GFN1-xTB (tight binding) predicts that ordered TiS$_{0.5}$Se$_{1.5}$ (space group P3m1, No. 156) (remark: doubtful: it relaxed to a cell whose proportions differ from the given one's by over 8%) has an average volume per atom of 18.7 Å^3/atom.
r2SCAN predicts that Heusler InNi$_{2}$Ti (+1.5% biaxial strain in the (001) plane) has an average volume per atom of 14.1 Å^3/atom.
PET-OMat-S (machine-learned potential) predicts that NbMoN2 (space group P-6) has an average volume per atom of 11.3 Å^3/atom.
rigid-ion Morse (force field) predicts that SnZrO$_{4}$ (space group Cmmm, No. 65) (-3% biaxial strain in the (010) plane) has an average volume per atom of 11.8 Å^3/atom.
MACE-MPA-0 (machine-learned potential) gives LiGdSe2 (space group R-3m) an average volume per atom of 23.8 Å^3/atom.
r2SCAN gives Sc3Ga5BAl3N12 (space group P31m) (-3% biaxial strain in the (10-10) plane) an average volume per atom of 10.9 Å^3/atom.
PBEsol gives Cu$_{3}$IrN (space group Pm$\bar{3}$m, No. 221) an average volume per atom of 11.1 Å^3/atom.
PBE gives ordered GeS$_{0.5}$Te$_{0.5}$ (space group Cm, No. 8) an average volume per atom of 25.3 Å^3/atom.
PET-OMat-S (machine-learned potential) predicts that NiCo$_{2}$FeB$_{2}$ (space group Cm, No. 8) (-2% biaxial strain in the (010) plane) has an average volume per atom of 8.6 Å^3/atom.
LDA gives AlGa$_{4}$NSb$_{4}$ (space group Cm, No. 8) an average volume per atom of 23.9 Å^3/atom.
PBE gives Zn$_{5}$MgO$_{6}$ (space group P3m1, No. 156) (-1% biaxial strain in the (0001) plane) an average volume per atom of 12.2 Å^3/atom.
PBE+D3(BJ) predicts that matlockite-type BaFCl (space group P4/nmm, No. 129) (+0.8% biaxial strain in the (001) plane) has an average volume per atom of 23.6 Å^3/atom. Experimentally, unstrained BaFCl (P4/nmm) has a volume of 23.56 Å³/atom (diffraction).